Simulation summary

When the (01-18) surface plane of Sc3MgNi4 (R-3m) (NM calculation) is calculated with DFT-r2SCAN, the work function Φ is 3.70 eV.

When AgCdAlTe3 (I-42d) is calculated with DFT-r2SCAN, the density ρ is 5.43 g/cm^3, the decomposition energy ΔE_d (compound minus competing phases) is 6 meV/atom and the cohesive energy per atom is 2.86 eV per atom.

We ran r2SCAN+rVV10 on ScB3O6 (C2) and found that its E_form is -2.90 eV per atom.

We ran harmonic phonons (r2SCAN+U, with PBEsol+U's Born charges) on AgSnF6 (P-1) and found that its lowest optical phonon frequency at Γ from r2SCAN+U (negative if imaginary) is 95 cm⁻¹, its r2SCAN+U maximum zone-center phonon frequency without the nonanalytic correction is 600 cm⁻¹, its lowest phonon frequency at cell-doubling wave vectors (r2SCAN+U, negative if imaginary) is 29 cm⁻¹, its lowest phonon frequency ω_min in r2SCAN+U (negative if imaginary, otherwise set to 0) is 0 cm⁻¹, its maximum phonon frequency ω_max calculated with r²SCAN+U is 645 cm⁻¹ and its r²SCAN+U mean phonon frequency ⟨ω⟩ is 262 cm⁻¹.

When Zn3Al2S6 (R3) is calculated with r2SCAN+rVV10, the shear modulus is 30 GPa and the Young's modulus is 77 GPa.

When Fe2Pd (Fd-3m) is calculated with DFT-r2SCAN, the density ρ is 9.27 g/cm^3, the decomposition energy ΔE_d (compound minus competing phases) is 65 meV/atom, the cohesive energy per atom is 4.49 eV per atom and the Fermi-level density of states is 0.48 per eV per atom.

We ran r2SCAN+rVV10 on the (311) surface of CuIn2Se4 (Fd-3m) and found that its γ_surf is 0.44 J/m².

We ran DFT-r2SCAN on ThB2O5 (C2/c) and found that its volume is 12.7 Å³ per atom. In the lab, it shows a volume of 12.59 Å³/atom (diffraction).

We ran DFT-r2SCAN on Li2CoIn8 (P4/mmm) and found that its density ρ is 6.88 g/cm^3, its decomposition energy ΔE_d (compound minus competing phases) is 23 meV/atom, its cohesive energy per atom is 2.59 eV per atom and its Fermi-level density of states is 0.35 per eV per atom.

We ran phonons alone in PBEsol, at 300 K on Hf6C (R-3) and found that its electronic mean free path ℓ at room temperature is 3.5 nm.

We ran DFT-HSE06 on Rb3GdBr6 (C2) and found that its calculated minimum direct band gap is 5.63 eV.

We ran G₀W₀@r2SCAN, before the exciton on Hg2BeTe3 (Cmc21) and found that its one-shot GW bandgap before subtracting the exciton binding energy is 1.35 eV.

When Ba5SbI4 (I4/m) is calculated with r2SCAN+rVV10, the density ρ is 5.17 g/cm^3, the decomposition energy ΔE_d (compound minus competing phases) is -1 meV/atom, the cohesive energy per atom is 3.60 eV per atom and the Fermi-level density of states is 0.53 per eV per atom.

We ran DFT-r2SCAN on Hf5BN4 (R-3m) and found that its shear modulus is 162 GPa and its Young's modulus is 400 GPa.

We ran Boltzmann equation in r2SCAN on ZnB4O7 (Cmcm) and found that its Wigner coherence term as a fraction of the total lattice thermal conductivity at room temperature (r2SCAN, Boltzmann transport) is 2.41 %, its κ_L,max/κ_L,min at room temperature (r2SCAN, BTE) is 1.21, its lattice contribution to the thermal conductivity along the least conducting axis at room temperature, calculated by solving the BTE with the r²SCAN functional is 20.88 W/(m K), its mean relative phonon linewidth at room temperature (r2SCAN) is 0.8 % and its average lattice thermal conductivity at room temperature (r2SCAN) is 23.59 W/(m K).

When the (010) surface of Ba3CrO6 (Cmc21) (no spin) is calculated with r2SCAN+U, the γ_surf is 0.32 J/m².

When TbCoSi2 (Cmcm) is calculated with DFT-r2SCAN, the density ρ is 7.05 g/cm^3, the decomposition energy ΔE_d (compound minus competing phases) is -9 meV/atom and the Fermi-level density of states is 0.44 per eV per atom.

We ran DFT-r2SCAN on YHf4N4 (I4/m) and found that its K_0 is 215 GPa.

When the (11-20) surface of CaMg2F6 (P-31m) is calculated with DFT-r2SCAN, the γ_surf is 0.81 J/m².

We ran DFT-r2SCAN on cubic perovskite calcium titanium oxide and found that its magnetic moment per atom is 0.00 μB per atom.

We ran r2SCAN+rVV10 on Mg2RuH6 (Fm-3m) and found that its magnetic moment per atom is 0.00 μB per atom.

When Ag2Ga2TeS3 (C2) is calculated with DFT-HSE06, the calculated band gap is 1.92 eV.

When calciotantite (CaTa4O11) is calculated with r2SCANh, the static dielectric constant κ is 35.9. Experiment gives it a static permittivity of 30 (in the basal plane, LCR meter).

When silicon monosulfide (SiS) (Cmc21) is calculated with r2SCAN+D4, the density ρ is 2.24 g/cm^3 and the decomposition energy ΔE_d (compound minus competing phases) is 76 meV/atom. In experiments on SiS (phase not stated), the density is 1.85 g/cm³.